DFT results

When YAgO2 in P63/mmc is calculated with DFT-r2SCAN, the mean electron effective mass is 0.36 electron masses. We ran isotropic Eliashberg theory in PBEsol on Li2IrGa3 in P-3m1 and found that its superconducting temperature by isotropic Eliashberg theory is 4.6 K. We ran r²SCAN+rVV10 on LiGaH4 in I-4 and found that its shear modulus is 2.3 GPa and its Young's modulus is 6.2 GPa. We ran r²SCAN+rVV10 with independent particles and HSE06's gap, at long wavelengths on Hg3SiS2F6 in P-3m1 and found that its long-wave birefringence by independent particles is 0.161 and its long-wave refractive index by independent particles is 1.95. When KAsH2 in C2 (element: K) is calculated with PBEsol, harmonic, the lowest optical phonon at Γ (negative if imaginary) by PBEsol is 76 cm⁻¹, the highest phonon at Γ without the LO shift by PBEsol is 1983 cm⁻¹, the lowest phonon among the waves that double the cell (negative if imaginary) by PBEsol is 37 cm⁻¹, the most imaginary phonon (negative, or 0 if there is none) by PBEsol is 0 cm⁻¹, the top of the phonon spectrum by PBEsol is 2035 cm⁻¹ and the mean phonon frequency by PBEsol is 531 cm⁻¹. When Li7Mn2O2F7 in I4/mmm is calculated with r²SCAN+U, the net magnetic moment is 0.0 μB per atom. When L21 PrCu2In is calculated with PBEsol, harmonic, the lowest optical phonon at Γ (negative if imaginary) by PBEsol is 98 cm⁻¹, the highest phonon at Γ without the LO shift by PBEsol is 164 cm⁻¹, the lowest phonon among the waves that double the cell (negative if imaginary) by PBEsol is 34 cm⁻¹, the frequency of the most imaginary phonon by PBEsol (negative, or 0 if there is none) is 0 cm⁻¹, the top of the phonon spectrum by PBEsol is 169 cm⁻¹ and the mean phonon frequency by PBEsol is 108 cm⁻¹. We ran DFT-HSE06 on TbOI in P4/nmm (remark: 4f levels left out) and found that its computed band gap is 4.5 eV. When RhSbAs in P21/c is calculated with r²SCAN+rVV10, the density is 8.49 g/cm³, the energy above competing phases is -25 meV/atom and the cohesive energy is 4.46 eV/atom. When it is measured, the density is 8.55 g/cm³ (arsenopyrite, 298 K). When Cs2Ca(SeO3)2 in R-3m is calculated with DFT-HSE06, the computed least direct gap is 5.98 eV. When Sr4OI6 in P63mc is calculated with r²SCAN+rVV10, the formation energy is -2.2 eV per atom. When Be4WO7 in F-43m is calculated with DFT-HSE06, the net magnetic moment is 0.0 μB per atom. We ran DFT-r2SCAN on Ti2Be2Al in Fdd2 and found that its largest atomic moment is 0.49 μB, its magnetisation is 0.26 T, its size of the spin polarisation at Fermi level is 6 % and its lead of parallel spins over the best other order is 12 meV per magnetic atom. We ran DFT-r2SCAN on RbAg3S2 in P-3m1 and found that its volume is 29 Å³ per atom. As measured, RbAg3S2 (C2/m) has a volume of 23.08 Å³/atom (diffraction). When NaLi3Pt2 in P-6m2 is calculated with r²SCAN+rVV10, the formation energy is -0.4 eV per atom. When K2Hf(BO3)2 in P-3 is calculated with DFT-r2SCAN, the net magnetic moment is 0.0 μB per atom. When ZrSeS2 in P21/m is calculated with r²SCAN+rVV10, the formation energy is -1.4 eV per atom. When LiBa2Cd2As3 in P63/mmc is calculated with r²SCAN+rVV10, the volume is 27 Å³ per atom. We ran r²SCAN+rVV10 on Tl2PtSiSe4 in I4/mcm and found that its net magnetic moment is 0.0 μB per atom. When Hf2SeBr5 in Amm2 is calculated with rev-vdW-DF2, the binding energy of chains is 134 meV/Å. When CsCuSe4 in P212121 is calculated with r²SCAN+rVV10, the lowest optical vibration is 18 cm⁻¹, the highest vibration at Γ, with the longitudinal shift is 242 cm⁻¹ and the frequency of Cs in step with its own copies is 63 cm⁻¹. We ran r²SCAN+rVV10 on Cs4Te2Se3S in P1 and found that its volume is 38 Å³ per atom. We ran DFT-HSE06 on CaSnI4 in Pmm2 and found that its computed band gap is 1.9 eV. We ran time-dependent LDA on Re3BeAlSi4 in Cm and found that its main peak of electron energy loss by TDDFT is 22.4 eV.